Simulation summary

compound & space group & experiment & functional & result \\
\hline
NiTe & R3m & NiTe (P63/mmc): volume 18.45 Å³/atom (diffraction) & DFT-r2SCAN & volume 19 Å³/atom \\
orthorhombic SrAg2GeSe4 & I222, #23 & - & DFT-HSE06 & calculated least direct gap 0.77 eV; calculated band gap with spin-orbit coupling 0.73 eV; calculated least direct gap with spin-orbit coupling 0.77 eV \\
triclinic AuSc3O6 & P-1, #2 & - & DFT-r2SCAN & mean electron effective mass 2.00 m_e \\
Ta3WMo8 & P1 & - & DFT-r2SCAN & states at Fermi level with spin-orbit coupling 0.42 per eV per atom \\
PdAu2Bi4 & R-3m & - & r2SCAN+rVV10 & states at the Fermi level per eV per atom of its element (Pd 4d) 0.27; states at the Fermi level per eV per atom of its element (Au 5d) 0.11; states at the Fermi level per eV per atom of its element (Bi 6s) 0.039; states at the Fermi level per eV per atom of its element (Bi 6p) 0.53 \\
monoclinic Ba2MgO3 & C2/c, #15 & - & DFT-r2SCAN & mean electron effective mass 1.40 m_e \\
orthorhombic MoNi6Sb & Pmm2, #25 & - & DFT-r2SCAN & mean Bader basin volume (Mo) 13.3 Å³; mean Bader basin volume (Ni) 11.2 Å³; mean Bader basin volume (Sb) 15.8 Å³ \\
rhombohedral LaAgO2 & R-3m, #166 & - & r2SCAN+SOC & valence spin splitting 0.00 meV; valence spin splitting coefficient α 0.00 eV Å; conduction spin splitting 0.00 meV; conduction spin splitting coefficient α 0.00 eV Å \\
monoclinic BaSn2Te3 & C2/c, #15 & - & r2SCAN+rVV10 & hole mass (at 5° from the normal to the ab plane) 0.31 m_e; hole mass (along b) 0.35 m_e; hole mass (at 5° from a) 0.52 m_e \\
rhombohedral Al & R-3m, #166 & - & DFT-r2SCAN & interband ε2 (3 eV) 5.1; interband ε2 (5 eV) 1.2 \\
FrPdH & Cmcm & - & r2SCAN+rVV10 & formation energy -0.2 eV/atom \\
monoclinic K2Tl2Te2Se & C2/m, #12 & - & r2SCAN+rVV10 & wavelength (dip in reflectance) 500 nm; reflectance (dip in reflectance) 21 % \\